| crystal | space group | case | method | remark | result | experimental value |
|---|---|---|---|---|---|---|
| ordered In0.75Al0.25P | Pmm2 | - | LDA | - | theoretical lowest direct bandgap 0.934 eV | In0.75Al0.25P (alloy, P63mc): band gap = 2.05 eV (nanostructure, 300 K, cathodoluminescence) |
| ordered Ga0.5Al0.5P | P3m1 | - | GFN1-xTB (tight binding) | - | volume per atom 22 A^3/atom | - |
| Ti2MnOs | Fm-3m | at 4.5 GPa | SCAN | - | volume per atom 14 A^3/atom | - |
| ScInTiSiO7 | P1 | - | MACE-MPA-0 (machine-learned potential) | - | Hill-averaged shear modulus GH 51.99 GPa; Young's modulus (Voigt–Reuss–Hill average) 137.7 GPa; polycrystalline Poisson's ratio ν (Hill average) 0.324; polycrystalline longitudinal sound velocity 7.037 km s⁻¹; shear sound speed (polycrystalline) 3.588 km s⁻¹; ΘD (elastic) 509.1 K | - |
| SrHfMn2Ga10 | Pmmm | - | MACE-MPA-0 (machine-learned potential) | - | min. optical phonon freq. at Γ (imag. as negative) 24.93 cm^-1 | - |
| RhAg3Sn4 | P2/m | - | PBE | doubtful: it includes the strain energy of another functional's geometry | E_f -0.1 eV per atom | - |
| Ti2N2FBr | - | sheet, +1.5% biaxial strain in its plane | PBEsol | doubtful | EA 6.1 eV | - |
| GaAl2As3 | P3m1 | on the lattice of GaAl2P3 | GW (G0W0@PBE) | - | theoretical lowest direct bandgap 2.590 eV | - |